DFT results

Q: What does DFT-PBEsol give for Au substituting for In (4-fold site) in In3S4 (space group I41/amd) (1 in 12)?
A: The density of states within about 0.4 eV of the Fermi level is 0.219 states/eV per atom.

Task: estimate the rMS-RPBEl result for Mn2Rh3Sb (space group P-3m1).
Answer: density of states within about 0.4 eV of the Fermi level 0.418 states/eV per atom, spin polarisation near the Fermi level 17.83 % and largest spin moment on one atom 3.933 μB

Q: What does DFT-r2SCAN give for a Se_P center in SrAu2P (space group I-4m2, no. 119) (site fraction 1/9)?
A: The density of states within about 0.4 eV of the Fermi level is 0.318 states/eV per atom.

Task: estimate the DFT-PBEsol result for the (010) surface plane of Cd3SeTe2 (space group Cc, no. 9) (6.7 Å thin film).
Answer: ionization energy 5.29 eV

Q: What does DFT-HSE06 give for a neutral V_As center (site 2 of 4) in Ga7P3As4 (space group Imm2, no. 44) (28 atoms per supercell)?
A: The calculated widest gap near the Fermi level is 0.439 eV and the calculated gap between filled and empty levels is 0.000 eV.

Q: What does SevenNet-0 (machine-learned potential) give for MgYAuCu (space group F-43m)?
A: The volume is 19.9 Å³/atom.

Task: estimate the r2SCAN+rVV10 result for V3O7 (trivanadium heptoxide) (space group Pmmn, no. 59).
Answer: largest spin moment on one atom 0.635 μB

Task: estimate the HSE03 result for Lu2TiO5 (space group Cmcm, no. 63).
Answer: calculated smallest direct gap 4.679 eV

Task: estimate the rVV10 result for a sheet of WMoS3Se (space group P2/m) (2 layers).
Answer: ionization energy 5.72 eV

Task: estimate the DFT-PBEsol result for Rh2In3 (space group P-3m1, no. 164).
Answer: elastic constant C33 248.7 GPa, elastic constant C44 39.10 GPa, Poisson's ratio (Hill average) 0.337, longitudinal speed of sound in a polycrystal 4.502 km/s, transverse speed of sound in a polycrystal 2.231 km/s and elastic Debye temperature 280.1 K

Task: estimate the DFT-r2SCAN result for Cu substituting for Zn in ZnInGeAs3 (space group Cm) (1 in 6).
Answer: lattice constant a 13.59 Å, lattice constant b 4.061 Å, lattice constant c 5.842 Å, mean distance from the doped site to its 4 nearest neighbours 2.367 Å and change in volume per atom -0.731 %

Q: What does MACE-MPA-0 (machine-learned potential) give for the (100) surface plane of Mo3IrPt2 (space group P2/m, no. 10) (9.7 Å thin film)?
A: The surface energy is 2.35 J/m2.

Q: What does DFT-r2SCAN give for a Cd_In center in La4AuAg2In (space group R-3m, no. 166) (site fraction 1/4)?
A: The density of states within about 0.4 eV of the Fermi level is 0.880 states/eV per atom.

Task: estimate the N12 result for a Te_Se center in Y4AsSe3 (space group Pm-3m, no. 221) (site fraction 1/12).
Answer: density of states within about 0.4 eV of the Fermi level 0.458 states/eV per atom

Q: What does DFT-PBEsol give for CdHg4Se3Te2 (space group Imm2, no. 44)?
A: The volume is 30.9 Å³/atom.

Task: estimate the rVV10 result for a neutral H_i center in Hf2Zr2TaS10 (space group P-3m1, no. 164) (relative to the pure elements, supercell of 45 atoms).
Answer: formation energy 0.86 eV

Q: What does DFT-HSE06 give for a sheet of CoI3 (space group C2/m) (1 layer)?
A: The calculated smallest direct gap is 1.900 eV and the hole mass (harmonic mean over directions) is 0.400 m_e.

Q: What does DFT-r2SCAN give for the (110) surface plane of Sc2SbTe (space group P4/mmm, no. 123) (14.5 Å thin film)?
A: The density of states within about 0.2 eV of the Fermi level is 0.523 states/eV per atom.

Task: estimate the PET-OMat-S (machine-learned potential) result for a neutral As vacancy (5-fold site) in Hf2GeAs3 (space group P-4m2) (24-atom cell, from the pure elements).
Answer: formation energy 2.25 eV

Q: What does DFT-HSE06 give for a neutral V_Ag center (site 3 of 4) in Ag7Al (space group P4/mmm, no. 123) (32 atoms per supercell) (remark: doubtful)?
A: The density of states within about 0.4 eV of the Fermi level is 0.266 states/eV per atom.

Q: What does optB88-vdW give for a Zn_Ga center in RhPtGa4 (space group P4/mmm, no. 123) (site fraction 1/16)?
A: The density of states within about 0.4 eV of the Fermi level is 0.435 states/eV per atom.

Q: What does PBEsol+DMFT give for MnRhCoGa (space group F-43m)?
A: The largest lasting moment of a d shell in the paramagnet is 3.574 μB and the largest instantaneous moment of a d shell is 3.737 μB.

Q: What does DFT-r2SCAN give for the (11-20) surface plane of La2Ni3Ge (space group P-6m2, no. 187) (8.2 Å thin film)?
A: The surface energy is 1.38 J/m2.

Task: estimate the DD-RSH-CAM result for beta-GaSe (space group P63/mmc).
Answer: calculated widest gap near the Fermi level 2.199 eV and calculated gap between filled and empty levels 2.199 eV
Experimentally, it has a band gap of 2.0 eV.